First-principles data

We ran OFR2 on Ag3Sb (space group Pmmn) and found that its volume per atom is 19 Å³ per atom. In experiments on Ag3Sb (Pmmn), the volume is 19.03 Å³/atom (diffraction).
When MnSc2O4 (space group Fd-3m) is calculated with r2SCAN+U, the theoretical smallest direct band-gap energy E<sub>g</sub>,dir is 3.50 eV.
When SrMg<sub>4</sub>Sn<sub>2</sub> (space group P4<sub>2</sub>/mnm) is calculated with r2SCAN+rVV10, with independent particles, the k (film, λ = 193 nm) is 1.81 and the 193 nm refractive index (RI) of the film is 0.53.
We ran r2SCAN on the (210) surface of Nb3Al2C (space group P4132) and found that its vacuum work function is 4.0 eV.
We ran Boltzmann equation in r2SCAN, with N's mass set to 28 on Zr<sub>3</sub>WN<sub>6</sub> (space group Cmc2<sub>1</sub>) (temperature: 300, mass of: N, mass: 28.0) and found that its relative coherence contribution to the lattice thermal conductivity at room temperature (BTE, r2SCAN, one element's mass changed) is 9.00 %, its r2SCAN BTE 4ph share of heat-carrying phonon scattering at room temperature with mass substitution on one element is 3.0 %, its phonon mean free path at 50% cumulative lattice thermal conductivity at room temperature (BTE, r2SCAN, one element's mass changed) is 31.1 nm, its a-axis lattice thermal conductivity κ<sub>lat</sub> at room temperature with mass substitution on one element (r2SCAN, phonon BTE) is 5.32 W/m-K, its κ<sub>L</sub> along b at room temperature (r2SCAN, phonon BTE, modified mass for one element) is 3.56 W/m-K and its r²SCAN Boltzmann transport lattice thermal conductivity κ<sub>lat</sub> along c at room temperature with an artificial mass for one element is 5.78 W/m-K.
When Ca<sub>2</sub>CoSi<sub>2</sub>O<sub>7</sub> (space group P-42<sub>1</sub>m) is calculated with r2SCAN+U, the phonon frequency with the largest IR intensity is 909 cm-1, the integrated intensity of the strongest infrared band is 1530 km/mol per formula unit, the ΣI_IR/V (all modes) is 47.77 km/mol per Å³, the fraction of the total IR intensity in the strongest line is 21 % and the frequency of the highest optical mode at q = 0 neglecting LO–TO splitting is 1028 cm-1.
When Sc7P3 (space group P63mc) is calculated with r2SCAN+rVV10, the mass per unit volume is 3.45 g cm⁻³, the signed distance to the hull of all other phases (positive above) is 7 meV/atom, the cohesive energy of the solid is 5.09 eV atom⁻¹ and the total DOS at the Fermi energy is 0.55 per eV per atom.
We ran r2SCAN+rVV10 on the (10-14) Zr<sub>6</sub>CN<sub>3</sub> surface (space group R3) and found that its surface formation energy is 2.5 J/m2.
When YNi5 (space group P6/mmm) is calculated with r2SCAN, the volume per atom is 13 Å³ per atom. Measurements on it find a volume of 13.65 Å³/atom (diffraction).
We ran HSE06 on As<sub>2</sub>S<sub>5</sub> (space group Pccn) and found that its theoretical smallest direct band-gap energy E<sub>g</sub>,dir is 3.11 eV, its theoretical band gap with SOC is 3.10 eV, its mass per unit volume is 2.02 g cm⁻³ and its signed distance to the hull of all other phases (positive above) is 44 meV/atom. Measurements on As2S5 (amorphous) find an optical gap of 2.2 eV (optical absorption edge).
We ran r2SCAN on GdNi<sub>3</sub> (space group R-3m) and found that its shear modulus μ is 59 GPa and its tensile modulus is 154 GPa.
We ran DD-r2SCANH with spin-orbit coupling on SrCd2O3 (space group Cmcm) and found that its excess of the smallest direct bandgap over the fundamental bandgap at the DD-r2SCANH level is 0.62 eV.
When the (001) AuPb<sub>3</sub> surface (space group I-42m) is calculated with r2SCAN+rVV10, the surface formation energy is 0.5 J/m2.
We ran r2SCAN on Ti<sub>2</sub>VW (space group Fm-3m) and found that its maximum local magnetic moment is 1.97 μB, its volume magnetization μ<sub>0M</sub> is 0.54 T, its absolute spin polarisation at the Fermi level is 1 % and its energy advantage of parallel spin alignment over the best alternative arrangement is 24 meV per magnetic atom.
We ran r2SCAN+rVV10 on the (01-11) surface of Fe2Zn (space group P-3m1) and found that its surface formation energy is 2.2 J/m2.
We ran r2SCAN+rVV10 on NaInSi2O6 (space group C2/c) and found that its pressure coefficient of the mean refractive index is 1.14 10⁻³ per GPa, its maximum stress-optic constant C is 4.70 per TPa, its largest longitudinal-mode acousto-optic figure of merit is 0.45 10⁻¹⁵ s³/kg and its maximum n⁷p²/(ρv) for Brillouin scattering is 28.7 10⁻⁹ m² s/kg.
When CdZn2S3 (space group Cmc21) (temperature: 300, mass of: Cd, mass: 200.6) is calculated with Boltzmann equation in r2SCAN, with Cd's mass set to 200.6, the relative coherence contribution to the lattice thermal conductivity at room temperature (BTE, r2SCAN, one element's mass changed) is 1.00 %, the r2SCAN BTE 4ph share of heat-carrying phonon scattering at room temperature with mass substitution on one element is 14.0 %, the phonon mean free path at 50% cumulative lattice thermal conductivity at room temperature (BTE, r2SCAN, one element's mass changed) is 377.1 nm, the a-axis lattice thermal conductivity κ<sub>lat</sub> at room temperature with mass substitution on one element (r2SCAN, phonon BTE) is 7.96 W/m-K, the κ<sub>L</sub> along b at room temperature (r2SCAN, phonon BTE, modified mass for one element) is 8.27 W/m-K and the r²SCAN Boltzmann transport lattice thermal conductivity κ<sub>lat</sub> along c at room temperature with an artificial mass for one element is 8.08 W/m-K.
We ran phonons alone in r2SCAN, at 300 K on BaCd (space group Pm-3m) (spin-orbit: if heavy) and found that its r2SCAN electron-phonon resistivity at room temperature, SOC-corrected where applicable is 26.56 uOhm cm and its r2SCAN electron mean free path at room temperature, including any spin-orbit correction is 6.3 nm.
We ran GW (G₀W₀@r2SCAN) on Li<sub>2</sub>B<sub>2</sub>S<sub>5</sub> (space group Cmcm) (start: r²SCAN) and found that its theoretical E<sub>g</sub> is 4.3 eV.
When scheelite-type SrMoO<sub>4</sub> (space group I4<sub>1</sub>/a) is calculated with r2SCAN+rVV10, the B<sub>0</sub> is 78 GPa. Experiment gives it a bulk modulus of 73 GPa (from elastic constants compiled in Landolt-Börnstein).
We ran DFT (r2SCAN) on AgCrO<sub>4</sub> (space group P-1) (start: r²SCAN) and found that its band gap of the r2SCAN starting point for G0W0 is 0.61 eV.
We ran r2SCAN+rVV10 on Ru<sub>5</sub>Ir (space group P-62m) and found that its ρλ product is 5.6 10⁻¹⁶ Ω m², its best-axis ρλ product is 4.6 10⁻¹⁶ Ω m², its ρλ figure of merit along the least favorable axis is 6.2 10⁻¹⁶ Ω m² and its degree of current spin polarization (negative when minority-spin dominated) is 0.00 %.
We ran r2SCAN on Pd<sub>6</sub>Ag<sub>3</sub>Sb (space group C2/m) and found that its second-highest principal plasma energy divided by the highest is 0.81, its solar absorptance of a flat surface is 35 %, its daylight transmittance at a film thickness of 10 nm is 26 %, its Q<sub>LSP</sub> (−ε′/ε″) at 633 nm is 0.45, its R(633 nm) is 63 % and its 633 nm reflectivity contrast between light polarizations is 2 points.
When ordered Mg<sub>0.5</sub>Zn<sub>0.5</sub>S (space group P-4m2) is calculated with ensemble Monte Carlo (on r2SCAN's valleys corrected by HSE06), the electron velocity roll-off from the peak field E<sub>p</sub> to 2E_p is 25 %, the electron peak velocity v<sub>peak</sub> is 1.83 10⁷ cm/s, the applied field needed to bring electrons to 90% of their highest drift velocity is 89 kV/cm, the MC-simulated electron mobility μ<sub>n</sub> along the applied field is 350 cm² V⁻¹ s⁻¹, the field E<sub>peak</sub> of maximum electron drift velocity is 120 kV/cm and the electron ⟨E⟩ at 100 kV/cm is 0.200 eV.
We ran r2SCAN on Cu<sub>2</sub>ZnGeTe<sub>4</sub> (space group I-42m) and found that its net magnetization is 0.0 μB/atom.
We ran r2SCAN on Cd<sub>2</sub>HfO<sub>4</sub> (space group C2/m) and found that its shear modulus μ is 35 GPa and its tensile modulus is 94 GPa.
We ran B3LYP on ordered Mg<sub>0.5</sub>Zn<sub>0.5</sub>O (space group P3m1) and found that its net magnetization is 0.0 μB/atom.
When NaLa5Te8 (space group I-4) is calculated with an optimally tuned hybrid with spin-orbit coupling, the theoretical E<sub>g</sub> is 1.6 eV.
We ran rev-vdW-DF2 on Ca<sub>2</sub>As (space group R-3m) and found that its mass per unit volume is 2.44 g cm⁻³, its signed distance to the hull of all other phases (positive above) is 171 meV/atom and its total DOS at the Fermi energy is 0.93 per eV per atom.
We ran derived from AMSET without the carriers' screening of phonons (r2SCAN's bands fitted to HSE06's, with spin-orbit coupling), and from the phonons' Boltzmann equation (r2SCAN+rVV10) on Sb<sub>2</sub>TeS<sub>2</sub> (space group C2/m) and found that its n-type zT_max at 600 K with κ<sub>lat</sub> extrapolated from 300 K is 0.37.
We ran r2SCAN on the (110) Y<sub>2</sub>Mo<sub>3</sub>Si<sub>4</sub> surface (space group P2<sub>1</sub>/c) and found that its surface formation energy is 2.0 J/m2.
When ScV3O9 (space group C2/c) is calculated with r2SCAN+U, the mass per unit volume is 2.65 g cm⁻³ and the signed distance to the hull of all other phases (positive above) is -2 meV/atom.